Computed values

## BaHfSe3 [P-1]
r²SCAN+rVV10 results
computed minimum direct band gap: 0.28 eV

## CeTi2O6 [C2/c]
r2SCAN results
computed minimum direct band gap: 1.85 eV
observed: CeTi2O6 (C2/m): band gap = 2.7 eV

## Ir4Ge5 [P-4c2, no. 116]
HSE06 results
computed minimum direct band gap: 0.49 eV
computed electronic band gap Eg with SOC included: 0.41 eV

## Li2Mn2(PO4)3 [P21/c, no. 14]
r²SCAN+U results
computed minimum direct band gap: 1.45 eV

## Magnéli phase V4O7
r²SCANh results
computed minimum direct band gap: 1.07 eV
crystallographic density Dx: 4.75 g/cc
formation energy with respect to competing phases: -2 meV atom⁻¹
observed: band gap = 0.15 eV

## Li3RuO4 [P2/c, no. 13]
r2SCAN results
computed minimum direct band gap: 1.51 eV

## ordered PbSe0.25S0.75 [R-3m, no. 166]
HSE06 results
computed minimum direct band gap: 0.85 eV
computed electronic band gap Eg with SOC included: 0.33 eV

## Gd2Zr2O7 [Fd-3m]
HSE06 results
computed minimum direct band gap: 4.71 eV

## Sr3BiN [Pm-3m]
HSE06 results
computed minimum direct band gap: 0.92 eV
computed electronic band gap Eg with SOC included: 0.58 eV
observed: optical gap = 0.89 eV (at an unstated temperature, by diffuse reflectance, on a powder), band gap = 0.89 eV (powder, diffuse reflectance)

## LaHCl2 [P63/mmc, no. 194]
HSE06 results
computed minimum direct band gap: 5.69 eV

## Ga3SiCN3 [Pmn21, no. 31]
HSE06 results
computed minimum direct band gap: 3.47 eV
computed electronic band gap Eg with SOC included: 3.47 eV

## Na8Si7O18 [R-3m, no. 166]
HSE06 results
computed minimum direct band gap: 6.65 eV

## MgHgZn2S4 [I-42m]
r²SCANh results
computed minimum direct band gap: 2.69 eV
computed electronic band gap Eg with SOC included: 2.67 eV
crystallographic density Dx: 4.62 g/cc
formation energy with respect to competing phases: 29 meV atom⁻¹

## Sr2ZnMoO6 [I4/m]
HSE06 results
computed minimum direct band gap: 3.79 eV

## Ag2Te4O11 [P-1]
HSE06 results
computed minimum direct band gap: 3.04 eV
crystallographic density Dx: 6.60 g/cc
formation energy with respect to competing phases: 12 meV atom⁻¹

## CsCdInTe3 [Cmcm, no. 63]
HSE06 results
computed minimum direct band gap: 0.80 eV
computed electronic band gap Eg with SOC included: 0.59 eV
observed: CsCdInTe3 (C2/c): band gap = 1.78 eV (direct); CsCdInTe3 (monoclinic, C2/c): band gap = 1.78 eV

## Zr6Tl2O [Fm-3m, no. 225]
HSE06 results
computed minimum direct band gap: 0.22 eV
computed electronic band gap Eg with SOC included: 0.13 eV

## delafossite-type CuNbN2
HSE06 results
computed minimum direct band gap: 1.46 eV
computed electronic band gap Eg with SOC included: 1.12 eV
observed: optical gap = 1.3 eV (optical absorption onset)

## K2TeI2Cl4 [I4/m, no. 87]
HSE06 results
computed minimum direct band gap: 2.85 eV
computed electronic band gap Eg with SOC included: 2.31 eV

## Nb2OF8 [P2/c, no. 13]
HSE06 results
computed minimum direct band gap: 6.42 eV
computed electronic band gap Eg with SOC included: 6.37 eV

## Rb2SiF6 [Fm-3m, no. 225]
HSE06 results
computed minimum direct band gap: 9.81 eV

## Cd3TeS2 [Fdd2, no. 43]
HSE06 results
computed minimum direct band gap: 1.67 eV
computed electronic band gap Eg with SOC included: 1.56 eV

## Sr2Bi2Se5 [P-3m1, no. 164]
HSE06 results
computed minimum direct band gap: 1.24 eV

## Ba4SbCl5 [Pmn21, no. 31]
HSE06 results
computed minimum direct band gap: 1.71 eV
computed electronic band gap Eg with SOC included: 1.68 eV